First-principles data

Compound, Symmetry, System, Functional, Remark, Result, measured
S4 Ta1 W1, -, "ultrathin sheet, +1.5% biaxial strain in its plane", GGA-PBE, -, "DOS near EF (about ±0.2 eV) 0.388 states/eV per atom; energy relative to the unstrained structure 6.750 meV/atom; average in-plane stress σ2D (+ tensile, − compressive) 2.340 N/m", -
CuPt-ordered InGaP2, R3m, +1% biaxial strain in the (0001) plane, LDA, without LO-TO splitting, highest phonon wavenumber at q = 0 (without LO–TO splitting) 358 1/cm, "unstrained InGaP2 (alloy, F-43m): highest zone-centre phonon = 372 cm⁻¹ (infrared transmission)"
CrMoO6, P4mm, -, GGA-PBE, -, computed band-gap energy 0.00 eV, -
Bi1 Cl2 Cu1 S1, Cmcm, -, optB88-vdW, -, electron effective mass 0.41 mₑ, -
Mn2CoCuSb2, P-4m2, +3% biaxial strain in the (100) plane, GGA-PBEsol, -, DOS near EF (about ±0.2 eV) 0.301 states/eV per atom; spin polarisation in the vicinity of the Fermi level 85.77 %; maximum atom-resolved spin moment 3.636 Bohr magnetons; energy relative to the unstrained structure 16.06 meV/atom; half-trace of the in-plane stress tensor (compression negative) 4.962 GPa, -
KLaHf2Se6, P4/mmm, -, MACE-MPA-0 (machine-learned potential), -, Hill-averaged shear modulus GH 23.69 GPa; Hill Young's modulus EH 62.57 GPa; single-crystal elastic constant C11 103.5 GPa; single-crystal elastic constant C12 31.35 GPa; single-crystal elastic constant C13 34.11 GPa; single-crystal elastic constant C33 118.3 GPa, -
ordered Ba0.5Sr0.5TiO3, Fm-3m, -, rigid-ion Morse (force field), -, energy measured from that of the P4/mmm ordering with an unlike-pair fraction of 33% 5.665 meV/atom, -
ordered Sn0.5Ge0.25Si0.25O2, Pmmm, -0.8% uniaxial strain along [100], rigid-ion Morse (force field), -, "energy relative to the unstrained structure 0.773 meV/atom; uniaxial stress (+ tensile, − compressive) -2.981 GPa", -
As2 H2 Ni2 O10 Pb1, C2/m, -, LDA, not the ground state, net magnetic moment μ 0.12 μB per atom, -
ordered Sn0.5Ge0.5, P63/mmc, -, GGA-PBE, -, B0 47 GPa, -
Al2 Lu1 O6 Ti1, P4/mmm, -, r2SCAN+rVV10, -, DOS near EF (about ±0.2 eV) 0.131 states/eV per atom; spin polarisation in the vicinity of the Fermi level 100 %; maximum atom-resolved spin moment 1.066 Bohr magnetons, -
ordered AlSe0.75S0.25, P3m1, -1.5% biaxial strain in the (0001) plane, LDA, -, electron effective mass 0.81 mₑ, -
Mn3 O1 Pt1, P-4m2, -, GGA-PBEsol, -, DOS near EF (about ±0.4 eV) 0.959 states/eV per atom; maximum atom-resolved spin moment 3.106 Bohr magnetons, -
F4 Mn1 Tl1, P-43m, -, revPBE, -, net magnetic moment μ 0.00 μB per atom, -
TiO2, P3221, -0.8% biaxial strain in the (0001) plane, PBE0, -, computed minimum direct band gap 5.917 eV, "unstrained TiO2 (anatase, I41/amd): smallest direct gap = 3.98 eV (experiment quoted from earlier work)"
Au1 Ca2 N1, Fm-3m, -, GGA-PBEsol, doubtful: the cell is unstable against strain in DFT, single-crystal elastic constant C11 168.9 GPa; single-crystal elastic constant C12 21.28 GPa; single-crystal elastic constant C44 -24.15 GPa, -
ordered Mg0.5Zn0.5O, P3m1, -1% biaxial strain in the (10-10) plane, PET-OMAD-S+D3(BJ) (machine-learned potential), -, energy relative to the unstrained structure 1.143 meV/atom; half-trace of the in-plane stress tensor (compression negative) -1.550 GPa, -
Fe1 Se1, P4/nmm, -, r²SCAN, doubtful, DOS near EF (about ±0.2 eV) 0.721 states/eV per atom; ⟨vF⟩ 2.482 10⁵ m/s, -
ordered Hf0.25Zr0.75Si, Pm, -, LDA, -, DOS near EF (about ±0.4 eV) 0.293 states/eV per atom, -
Ga1 Li1 S2, R3m, -, SevenNet-0 (machine-learned potential), -, single-crystal elastic constant C44 11.13 GPa, -
Co7 Mo3 W3, R3m, +2% uniaxial strain along [0001], PET-OMat-S (machine-learned potential), -, "energy relative to the unstrained structure 5.954 meV/atom; uniaxial stress (+ tensile, − compressive) 7.340 GPa", -
FeCoPtNi, Pmmm, +2% uniaxial strain along [010], GGA-PBE, -, DOS near EF (about ±0.2 eV) 0.678 states/eV per atom; ⟨vF⟩ 3.567 10⁵ m/s; spin polarisation in the vicinity of the Fermi level -41.88 %; maximum atom-resolved spin moment 2.848 Bohr magnetons, -
Pb2 S3 Sn1, P-3m1, -, HSE, -, computed band-gap energy 0.52 eV, -
Re1 S4 W1, P-3m1, -, GGA-PBEsol, doubtful: it includes the strain energy of another functional's geometry, formation energy from the elements -0.61 eV/atom, -